| Crystal | Space group | System | Theory | Remark | Result | measured |
|---|---|---|---|---|---|---|
| Ac2Cl2SeTe | P-3m1 | - | HSE06 | - | ΔHf -2.18 eV atom⁻¹ | - |
| AlIn2N4Y | P4/mmm | - | SevenNet-l3i5 (machine-learned potential) | - | C44 97.81 GPa; VRH Poisson's ratio 0.284; vL (polycrystal) 6.802 km s⁻¹; isotropic aggregate VS 3.736 km s⁻¹; ΘD (elastic) 531.2 K | - |
| AuLuSi | P-6m2 | uniaxially strained by +1.5% along [0001] | MS0 | - | average DOS within approximately ±0.2 eV of the Fermi level 0.219 states/eV per atom; elastic strain energy 0.470 meV atom⁻¹; uniaxial stress (tension positive) 0.937 GPa | - |
| α-AgGaO2 | - | uniaxially strained by +1.6% along [0001] | LDA | - | effective mass of electrons 0.34 mₑ | - |
| gamma-TiAl | P4/mmm | - | HSE06 | - | average DOS within approximately ±0.2 eV of the Fermi level 0.553 states/eV per atom; Fermi velocity averaged over the Fermi surface 5.457 10⁵ m/s; Hill shear modulus 84.11 GPa; Young's modulus (Voigt–Reuss–Hill average) 205.2 GPa; C11 228.9 GPa; C12 61.30 GPa | TiAl (γ, P4/mmm): shear modulus = 70.1 GPa, Young's modulus = 170 GPa (approximate value) |
| Au2CuAlTe4 | Aem2 | - | LAK | - | average DOS within approximately ±0.4 eV of the Fermi level 0.515 states/eV per atom | - |
| Co3Fe2NiPt2 | Pmm2 | - | r²SCAN | - | net magnetization 1.63 Bohr magnetons per atom | - |
| CaFeNiSi2 | I-4m2 | - | PBEsol | without LO-TO splitting | highest optical phonon frequency at Γ 400 1/cm | - |
| CTe2 | Cmce | at 2 GPa | LDA | - | average DOS within approximately ±0.2 eV of the Fermi level 0.076 states/eV per atom | - |
| Al2Co3Cu3 | Amm2 | - | PET-OMat-S (machine-learned potential) | - | Hill shear modulus 55.39 GPa; Young's modulus (Voigt–Reuss–Hill average) 148.1 GPa; VRH Poisson's ratio 0.337; vL (polycrystal) 5.500 km s⁻¹; isotropic aggregate VS 2.729 km s⁻¹; ΘD (elastic) 401.0 K | - |
| TiAu2Al | P4/mmm | - | HSE06 | - | lowest zone-centre optic mode frequency (negative when imaginary) 60.58 1/cm | - |
| RuTi3Zn2 | P4/mmm | - | PBEsol | - | compression modulus 154 GPa | - |
| AuGaClBr3 | P1 | - | PET-OMAD-S (machine-learned potential) | - | Hill shear modulus 1.95 GPa; Young's modulus (Voigt–Reuss–Hill average) 4.74 GPa; VRH Poisson's ratio 0.217; vL (polycrystal) 1.108 km s⁻¹; isotropic aggregate VS 0.666 km s⁻¹; ΘD (elastic) 67.60 K | - |
| CaCrF6 | R-3m | - | optB88-vdW+U | - | computed Eg 0.00 eV | - |
| Co2Ge2Hf | I4/mmm | - | SevenNet-l3i5 (machine-learned potential) | - | ΔHf -0.45 eV atom⁻¹ | - |
| SbY2 | P4/nmm | - | vdW-DF-cx | without LO-TO splitting | highest optical phonon frequency at Γ 188 1/cm | - |
| pyrite-type O2Si | - | - | vdW-DF3-opt1 | - | computed smallest valence-to-conduction band gap at the same k-point 4.398 eV | O2Si (P42/mnm): optical gap = 8.75 eV (single crystal, 290 K, optical absorption threshold) |
| N2SiSn | Ima2 | - | r²SCAN | - | volume 12.6 Å^3/atom | - |
| F2I4PbRb2 | I4/mmm | - | PBEsol | doubtful: the gap is so narrow that the bands may be inverted | effective mass of electrons 0.31 mₑ | - |
| PdPt4 | C2/m | +1% uniaxial strain along [010] | r²SCAN | - | average DOS within approximately ±0.2 eV of the Fermi level 1.791 states/eV per atom; elastic strain energy 0.718 meV atom⁻¹; uniaxial stress (tension positive) 1.324 GPa | - |
| Ge2Si4Ti2W | C2/m | - | MS-B86bl | doubtful: it includes the strain energy of another functional's geometry | ΔHf -0.29 eV atom⁻¹ | - |
| AuNaO2 | Cmcm | uniaxially strained by +2% along [010] | r²SCAN | doubtful | directionally averaged hole effective mass (harmonic mean) 2.082 mₑ | - |
| Cd2MgTe3 | Cc | - | HSE06 | - | computed Eg 2.09 eV | - |
| Al3Mn2Pt | Pmmm | moments aligned in the same direction | HISS | doubtful | volume 15.0 Å^3/atom | - |
| GeO5Sc2 | C2/c | - | r²SCAN | - | computed Eg 4.94 eV | - |
| Cl2Sr | R-3m | - | LDA | doubtful: it relaxed to a cell whose proportions differ from the given one's by over 8% | Hill shear modulus 9.28 GPa; Young's modulus (Voigt–Reuss–Hill average) 24.98 GPa; C11 52.96 GPa; C12 29.12 GPa; C13 20.52 GPa; C33 24.61 GPa | Cl2Sr (fluorite, Fm-3m): shear modulus = 14.34 GPa (300 K, Hill average of single-crystal constants, pulse ultrasonic elastic constants) |
| AgAs2CuGa4Te4 | C222 | - | HSE06 | - | computed smallest valence-to-conduction band gap at the same k-point 0.711 eV | - |
| Ca2SnO4 | Pbam | +2% biaxial strain in the (100) plane | SOGGA | - | computed smallest valence-to-conduction band gap at the same k-point 2.684 eV | unstrained Ca2SnO4 (Pbam): band gap = 5.05 eV |
| PtRhNiAl3 | P4mm | +1.2% uniaxial strain along [110] | r²SCAN | - | average DOS within approximately ±0.2 eV of the Fermi level 0.379 states/eV per atom; elastic strain energy 0.936 meV atom⁻¹; uniaxial stress (tension positive) 1.841 GPa | - |
| FePd | Pmma | - | RPA@PBEsol | doubtful: it includes the strain energy of another functional's geometry | ΔHf -0.15 eV atom⁻¹ | - |
| Ge2SSe3 | - | sheet | rSCAN | doubtful | valence band maximum below the vacuum level 6.13 eV | - |
| CaRuC | P4/nmm | on the lattice of CaFeC | HSE06 | - | average DOS within approximately ±0.2 eV of the Fermi level 0.432 states/eV per atom | - |